chalcopyrite ZnGeAs2; SCAN; theoretical smallest direct gap 0.40 eV [measured: band gap = 1.15 eV (chalcopyrite, at Γ)]
1T-TiS2; rVV10; unit-cell parameter a 3.442 Å; c-axis length 5.711 Å [measured: a = 3.408, c = 5.699 Å (hexagonal layered, powder)]
Ag2MoO4 [Fd-3m]; PBEsol; unit-cell parameter a 9.218 Å [measured: a = 9.26 Å (spinel)]
CsGdCdSe3 [Cmcm]; LDA; unit-cell parameter a 4.198 Å; b-axis lattice constant 15.436 Å; c-axis length 10.886 Å [measured: a = 4.278, b = 15.832, c = 11.155 Å (153 K, diffraction, on the paper's own axes)]
YNiGe3 [Cmmm]; B3LYP; formation energy from the elements -0.52 eV/atom
KI [Fm-3m]; vdW-DF3-opt2; formation energy from the elements -1.52 eV/atom [measured: formation enthalpy = -327.65 kJ/mol (298 K)]
Cs2HgCl4 [Pnma]; vdW-DF-cx; elastic stiffness coefficient c33 13.0 GPa; elastic stiffness coefficient c44 2.0 GPa; elastic stiffness coefficient c66 2.7 GPa
B1 LaTe; revPBE; elastic stiffness coefficient c33 129 GPa; elastic stiffness coefficient c44 8.4 GPa; elastic stiffness coefficient c66 8.4 GPa
Cd4As2I3 [Pa-3]; r2SCAN; binding energy per atom relative to free atoms 2.00 eV/atom
SmPO4 [P2_1/c]; r²SCANh (remark: 4f levels left out); theoretical smallest direct gap 7.42 eV
CeWO4Cl [Pc]; r²SCAN+D3; magnetic moment per atom 0.07 μ_B/atom
BaY2CuO5 [Pnma]; HSE06; unit-cell parameter a 12.139 Å; b-axis lattice constant 5.648 Å; c-axis length 7.156 Å [measured: a = 12.179, b = 5.659, c = 7.133 Å (diffraction, on the paper's own axes)]
zircon-type YPO4; revTPSS (remark: without LO-TO splitting); ω_max(Γ) 1035 cm^-1 [measured: highest zone-centre phonon = 1058 cm⁻¹ (Raman)]
olivine LiMnPO4; PBE0; ε∞ 2.78
monoclinic double perovskite Sr2YNbO6; r²SCAN+D3; ε∞ 4.23
B20 FeGe [P213]; vdW-DF3-opt2; site-resolved spin magnetic moment of Fe 1.12 μ_B [measured: ordered moment = 1 μB (for Fe)]